Computed values

[GGA-PBEsol] In2PSb [R3m], +0.8% biaxial strain in the (11-20) plane: average DOS within approximately ±0.2 eV of the Fermi level = 0.054 states/eV per atom, E_strained − E_unstrained = 1.133 meV per atom, average of the two in-plane principal stresses (tension taken as positive) = 0.767 GPa
[r2SCAN meta-GGA] LuHg [Pm-3m], using the LuAu cell parameters: average DOS within approximately ±0.2 eV of the Fermi level = 0.565 states/eV per atom, average Fermi velocity = 6.119 10⁵ m/s
[DFT-LDA] D022 VAl3 [I4/mmm], +1.2% biaxial strain in the (001) plane: average DOS within approximately ±0.2 eV of the Fermi level = 0.257 states/eV per atom, average Fermi velocity = 1.962 10⁵ m/s, E_strained − E_unstrained = 4.068 meV per atom, average of the two in-plane principal stresses (tension taken as positive) = 3.792 GPa
[WC] HfZrN [Cmmm]: average DOS within approximately ±0.2 eV of the Fermi level = 0.467 states/eV per atom
[GGA-PBE] LaFeO3 [Pm-3m]: average DOS within approximately ±0.2 eV of the Fermi level = 0.485 states/eV per atom, spin polarisation in the vicinity of the Fermi level = -64.12 %, largest local magnetic moment (spin contribution) = 2.364 μ_B; vs experimental value: LaFeO3 (Pnma): ordered moment 4.65 μB (for Fe, 43 K, neutron powder diffraction)
[r2SCAN meta-GGA] AgCrSeTe [R3m]: average DOS within approximately ±0.2 eV of the Fermi level = 0.426 states/eV per atom, average Fermi velocity = 4.040 10⁵ m/s, spin polarisation in the vicinity of the Fermi level = 91.90 %, largest local magnetic moment (spin contribution) = 3.430 μ_B
[GGA-PBEsol] TaTi3Si2Ge2 [Pmmm], under biaxial strain of -4.5% in the (100) plane, other dimensions fixed (remark: doubtful: the average over energy may be far from the value at the Fermi level itself, and can even change the other way): average DOS within approximately ±0.2 eV of the Fermi level = 0.577 states/eV per atom
[LAK] Hf2CN [R-3m], (0001)-plane biaxial strain: -0.5%: average DOS within approximately ±0.2 eV of the Fermi level = 0.201 states/eV per atom, average Fermi velocity = 9.776 10⁵ m/s